As measured, unstrained TiO2 (anatase, I41/amd) has a smallest direct gap of 3.98 eV (experiment quoted from earlier work). With revM06, we obtain for anatase TiO2 (space group I41/amd) (-1.5% uniaxial strain along [100], other dimensions held) a calculated E_g (direct) of 6.198 eV and a median optical transition energy of 10.08 eV.
With HSE06, we obtain for ordered Hf₀.₅Ti₀.₅Au (space group C2/m) (+3.6% uniaxial strain along [100]) a net magnetization of 0.41 Bohr magnetons per atom.
Calculations on Zr₂TiPd₂Ni₂As₄ (space group Pm) (+3% biaxial strain in the (001) plane) with r²SCAN yield a mean atomic volume of 17.2 Å³ per atom.
Calculations on CaCuAsF (space group P4/nmm) (+0.5% uniaxial strain along [100]) with PET-OMat-S (machine-learned potential) yield an energy difference ΔE with respect to the unstrained lattice of 0.010 meV atom⁻¹ and a uniaxial stress (+ tensile, − compressive) of 0.083 GPa.
With HSE12, we obtain for PuGe (space group Pnma) (+0.5% biaxial strain in the (100) plane) a calculated band gap E_g of 0.00 eV.
Calculations on Sc₆SeTe₈ (space group P3m1) with HSE06 yield a calculated band gap E_g of 1.11 eV.
With r²SCAN, we obtain for MgAl₂O₄ spinel (space group Fd-3m) (-0.5% biaxial strain in the (110) plane) (remark: doubtful) a harmonic mean of the directional hole effective masses of 2.327 m_e.
Calculations on CsNa₂AsSe₄ (space group I-42m) with r²SCAN yield a G_H of 8.18 GPa, a Young's modulus (Voigt–Reuss–Hill average) of 21.58 GPa, a c11 of 40.31 GPa, a c12 of 18.07 GPa and a c13 of 11.67 GPa.
As measured, C10H10Cl2HgN6O2 (P-1) has a volume of 11.54 Å³/atom (298 K, diffraction). Calculations on C10H10Cl2HgN6O2 (space group P-1) with r²SCAN+rVV10 yield a mean atomic volume of 10.7 Å³ per atom.
Calculations on VNb₃Mo₃Al (space group R3) with HSE06 yield a calculated band gap E_g of 0.00 eV.
Calculations on ordered AlP₀.₄As₀.₆ (space group I-4m2) (at 1 GPa) with PET-MAD-S 1.6 (machine-learned potential) yield a mean atomic volume of 21.6 Å³ per atom.
Calculations on Au2CuSn (space group Fm-3m) with SevenNet-0 (machine-learned potential) (remark: without LO-TO splitting) yield a highest-frequency Γ mode without LO–TO splitting of 102 1/cm.
Calculations on MgMn2HfO6 (space group R3) with MACE-MPA-0 (machine-learned potential) yield a mean atomic volume of 11.3 Å³ per atom.
With SevenNet-l3i5 (machine-learned potential), we obtain for Nb₂TiCrN₄ (space group Imma) a G_H of 76.97 GPa, a Young's modulus (Voigt–Reuss–Hill average) of 210.2 GPa, a ν (Hill average) of 0.365, a polycrystalline longitudinal elastic wave velocity v_l of 7.175 km/s, a transverse sound velocity v_t of the polycrystalline aggregate of 3.306 km/s and a θ_D from elastic constants of 513.5 K.
Calculations on WP (space group P63/mmc) with PBEsol yield a N(E) within ~0.2 eV of E_F of 0.936 states/eV per atom, an average Fermi velocity of 4.164 10⁵ m/s and a total-energy difference E − E_Pnma of 734.1 meV atom⁻¹.
Calculations on Mn₆NiAs₂ (space group P-62m) with SevenNet-l3i5 (machine-learned potential) yield a c44 of 56.64 GPa, a ν (Hill average) of 0.355, a polycrystalline longitudinal elastic wave velocity v_l of 5.457 km/s, a transverse sound velocity v_t of the polycrystalline aggregate of 2.589 km/s and a θ_D from elastic constants of 363.1 K.